1. YNbO4 (P2/c), Zr substituting for Y, 1 in 4: PBE0 calculated widest gap near the Fermi level 3.296 eV, calculated gap between filled and empty levels 2.013 eV, net spin moment of the cell 1 μB, largest spin moment on one atom 0.822 μB [experiment: undoped YNbO4 (C2/c): band gap = 4.4 eV (transmittance)]
2. Co2ZnS4 (No. 141), substitutional P impurity at the S site (PS), 1 of 16 replaced: DFT-HSE06 calculated widest gap near the Fermi level 1.196 eV, calculated gap between filled and empty levels 0.000 eV